Simulation summary

Q: What does r2SCAN+SOC give for trigonal CaMg$_{2}$Sb$_{2}$ [P-3m1, No. 164] (under biaxial strain of -1.2% in the (10-10) plane)?
A: The computed bandgap is 0.8 eV.

Q: What does PET-OMAD-S (machine-learned potential) give for L12 AuCu3 [Pm-3m]?
A: The bulk modulus K is 151 GPa.
Experiment gives AuCu3 (Pm-3m) a bulk modulus of 152 GPa.

Q: What does PBE give for Nb6PtAu [Pm-3] (-2.4% biaxial strain in the (001) plane)?
A: The atomic volume is 17 Å³ per atom.

Task: estimate the r2SCAN result for LaRh3B2 [P6/mmm].
Answer: computed bandgap 0.0 eV
Measurements on it find a band gap of 0 eV (a metal, no gap).